| Formula | Symmetry | Case | lab value | Theory | Remark | Result |
|---|---|---|---|---|---|---|
| monoclinic Ti7O9N2 | C2/m | - | - | r2SCAN, from the optical spectrum | - | plasma energy of the free electrons 2.93 eV |
| orthorhombic Li3CdZn2In3As3P3 | Pmm2 | - | - | DFT (r2SCAN) | - | density 4.83 g/cm³; energy above competing phases 68 meV/atom; cohesive energy 2.78 eV/atom |
| monoclinic PbSn3O8 | P2 | wavelength: 355, thickness: 2000, diameter: 50, bias: 3, gap: HSE06, bands: semilocal | - | a photodiode's simulation (drift-diffusion, with HSE06's gap and AMSET on r2SCAN's bands) | - | photodiode bandwidth 10.63 GHz; quantum efficiency at 355 nm 100 %; bandwidth-efficiency product 10.63 GHz; saturation current density 579.0 A/cm² |
| cubic Cs2TlSbTe3 | P213 | - | - | hybrid DFT (HSE06) | - | net magnetic moment 0.00 μB/atom |
| BaLa2N6 | I4/mmm | - | - | DFT (r2SCAN) | - | largest atomic moment 0.23 μB; magnetisation 0.01 T; size of the spin polarisation at Fermi level 40 % |
| LiNbO3-type zinc metastannate | R3c | - | - | DFT (r2SCAN) | - | density 6.86 g/cm³; energy above competing phases 32 meV/atom; cohesive energy 4.39 eV/atom |
| tetragonal KMgP | P4/nmm | - | - | r2SCAN+rVV10 | - | volume 24.6 Å³/atom |
| awaruite (FeNi3) | - | - | volume = 11.14 Å³/atom (diffraction) | DFT (r2SCAN) | - | volume 10.8 Å³/atom |
| orthorhombic ScSbTe3 | Fddd | (001) surface plane | - | DFT (r2SCAN) | - | ionization energy 4.69 eV |
| monoclinic Tm11S15 | C2/m | - | - | DFT (r2SCAN) | 4f moments left out | net magnetic moment 0.00 μB/atom |
| cubic Y4GaS3 | Pm-3m | - | - | DFT (r2SCAN) | - | net magnetic moment 0.00 μB/atom |
| Li2PdH4 | I4/mmm | - | - | DFT (PBEsol) | - | net magnetic moment 0.00 μB/atom |
| AgTe7 | C2 | (20-1) surface | - | r2SCAN+rVV10 | - | ionization energy 4.54 eV |
| W5MoTe12 | P-62m | temperature: 900, bands: hse06, carriers: electrons, doping: 19 | - | r2SCAN's bands fitted to HSE06's (with spin-orbit coupling) | - | band gap of the bands used, in HSE06 with spin-orbit coupling 1.07 eV |
| rhombohedral NaScS2 | R-3m | (10-14) surface plane | - | DFT (r2SCAN) | - | surface energy 0.48 J/m2 |
| rhombohedral ordered Mg0.5Hg0.5O | R-3m | - | - | hybrid DFT (HSE06) | - | calculated least direct gap 3.68 eV |
| tetragonal Ag4WO5 | I-4 | - | - | r2SCAN+U | - | bulk modulus 35 GPa |
| SrGe3Si4 | Cm | - | - | DFT (r2SCAN) | - | volume 21.3 Å³/atom |
| orthorhombic RbK3O | Pmma | - | - | DFT (PBEsol) | - | calculated band gap 0.00 eV |
| K5Na2LiSi8 | P212121 | - | - | DFT (r2SCAN) | - | density 1.73 g/cm³; energy above competing phases 5 meV/atom; cohesive energy 2.98 eV/atom |
| orthorhombic RbSnF3 | Pnma | - | - | DFT (r2SCAN) | - | formation energy -2.70 eV/atom |
| orthorhombic Ba2AgBiTi4O12 | Amm2 | - | - | r2SCANh, of the electrons alone, at long wavelengths | - | birefringence 0.103; refractive index 2.256 |
| Rh5Ge3 | Pbam | - | - | DFT (r2SCAN) | - | volume 14.2 Å³/atom |
| triclinic Ti5WO13 | P-1 | - | - | HSE06, of the electrons alone, at long wavelengths | - | refractive index 2.387; birefringence 0.114 |
| tetragonal BiIn2S4 | P4/nnc | - | - | r2SCAN+rVV10 | - | volume 27.0 Å³/atom |
| CaZnSi | P63/mmc | - | - | DFT (r2SCAN) | - | volume 21.0 Å³/atom |
| orthorhombic Ba9Cd4Sb8Te | Imm2 | - | - | Boltzmann equation in r2SCAN+rVV10 | - | ratio of the best direction's lattice thermal conductivity to the worst's at 300 K by the Boltzmann equation in r2SCAN 1.98; lattice thermal conductivity in its worst direction at 300 K by the Boltzmann equation in r2SCAN 0.62 W/(m K); mean width of the phonons, as a share of their frequency, in r2SCAN with dispersion forces at 300 K 2.9 %; mean lattice thermal conductivity at 300 K by the Boltzmann equation in r2SCAN 0.89 W/(m K) |
| hexagonal InWN2 | P-6m2 | - | - | rev-vdW-DF2 | - | density 10.42 g/cm³; energy above competing phases 81 meV/atom; states at Fermi level 0.47 per eV per atom |
| tetragonal MgBe4S5 | I-4 | - | - | r2SCAN+rVV10 | - | density 2.33 g/cm³; energy above competing phases 54 meV/atom; cohesive energy 4.55 eV/atom |
| rhombohedral EuTa2WS6 | R32 | temperature: 300 | - | Boltzmann equation in PET-OMat, on a structure that the potential relaxed and DFT didn't | - | mean lattice thermal conductivity at 300 K by the Boltzmann equation in a learned potential 9.23 W/(m K); lattice thermal conductivity in its best direction at 300 K by the Boltzmann equation in a learned potential 11.92 W/(m K); lattice thermal conductivity in its worst direction at 300 K by the Boltzmann equation in a learned potential 3.85 W/(m K); ratio of the best direction's lattice thermal conductivity to the worst's at 300 K by the Boltzmann equation in a learned potential 3.09; mean lattice thermal conductivity with one isotope of each element at 300 K by the Boltzmann equation in a learned potential 9.47 W/(m K); mean width of the phonons, as a share of their frequency, at 300 K by the Boltzmann equation in a learned potential 0.34 % |
| Ti5O9(SO4) | P-1 | - | - | hybrid DFT (HSE06) | - | net magnetic moment 0.00 μB/atom |
| monoclinic Mg3(SeO4)2F2 | P21/c | - | - | a calculation of effective masses (r2SCAN on HSE06's structure, without spin-orbit coupling) | - | distance from the electrons' edge to the other spin's 0.00 eV; electrons' distance to the next band at their edge 1.19 eV; holes' least distance to the next band, among the states near their edge 0.00 eV; hole mass in the lightest direction 7.25 mₑ; hole mass in the heaviest direction 16.81 mₑ; distance from the holes' edge to the other spin's 0.00 eV |